Computed values

[DFT-r2SCAN] LaNiO2 (lanthanum nickel oxide) (P4/mmm): E_form = -2.45 eV/atom
[r2SCAN+rVV10] CaCd2Sb2 (calcium cadmium antimonide) (P63/mmc): mean atomic volume = 29.0 A^3/atom [expt.: CaCd2Sb2 (P-3m1): volume = 28.44 Å³/atom (diffraction)]
[DFT-PBE] Ca4Ga3Te (calcium gallium telluride) (Cmcm): mean atomic volume = 28.3 A^3/atom
[r2SCAN+rVV10] SrZn2P2 (strontium zinc phosphide) (P-3m1): ρ_calc = 4.60 g/cm^3, energy relative to the most stable decomposition products = -99 meV per atom, cohesive energy Ec = 3.32 eV/atom
[DFT-r2SCAN] VMnRu2 intermetallic (Fm-3m): E_form = -0.29 eV/atom
[DFT-PBEsol] PtCdIn (F-43m): ρph(300 K) along the most conductive axis = 5.45 μΩ cm, resistivity anisotropy ρ_max/ρ_min = 1.00, 300 K nanowire resistivity for a square cross section 8 nm on a side = 17.8 μΩ cm
[r2SCAN+rVV10] RbNbOCl4 (C2): ρ_calc = 3.25 g/cm^3, energy relative to the most stable decomposition products = 2 meV per atom, cohesive energy Ec = 4.36 eV/atom
[a learned potential, on a structure that the potential relaxed and DFT didn't] Ni4Be3Si3 (nickel beryllium silicide) (P-3m1): MLIP-relaxed volume (no DFT relaxation) = 10.95 A^3/atom, ΔEf with both energy and relaxation from an ML potential instead of DFT = -0.441 eV/atom, machine-learned force field energy above the hull of competing phases (MLFF-optimised geometry, not optimised by DFT) = -2 meV per atom